γ-Nb4N3 (I4/mmm), +1% biaxial strain in the (001) plane; MACE-MPA-0 (machine-learned potential); total energy per atom referenced to zero strain 4.565 meV/atom; mean in-plane stress σ∥ (positive = tensile) 5.904 GPa
Fe1 Ni1 (Pm-3m, no. 221); r²SCAN; volume 11.5 Å³ per atom [experiment: Fe1 Ni1 (P4/mmm): volume = 11.49 Å³/atom (diffraction)]
Ba2 O1 Te1 (P3m1, no. 156); PBE; calculated direct gap Eg,dir 1.336 eV [experiment: Ba2 O1 Te1 (P4/nmm): band gap = 2.93 eV (single crystal, optical absorption edge)]
CuH4NiO4 (P-1); rVV10; unit cell dimension a 3.259 Å; lattice constant b 4.591 Å; cell parameter along the c axis 5.484 Å; crystal density 3.889 g cm⁻³; ⟨dNN⟩ 1.188 Å
As1 Ca2 Co1 O6 (C2/m, no. 12); PBE+U; total magnetic moment per atom 0.00 μB per atom
Ag1 Br1 Cl1 Cu1 (P3m1, no. 156); PBEsol; calculated electronic band gap 0.33 eV
LaB2 (I4/mmm); r²SCAN (remark: without LO-TO splitting); top zone-centre optical mode 1120 cm-1
Cr2AlB2 MAB phase; LDA; calculated electronic band gap 0.00 eV
Cs1 Li1 O1 S1 (P3m1, no. 156); r²SCAN; me* 0.68 m₀
C2 Co5 Mn3 (P4/mbm, no. 127); PBE; volume 10.2 Å³ per atom
Co9 Fe1 (Amm2, no. 38); PBE; unit cell dimension a 4.061 Å; lattice constant b 2.497 Å; cell parameter along the c axis 21.60 Å; crystal density 8.888 g cm⁻³; ⟨dNN⟩ 2.482 Å; shortest Fe–neighbor distance in the first coordination shell 2.495 Å
VCo2NiSi2 (P21/m); PBE; N(E) within ~0.4 eV of EF 0.867 states/eV per atom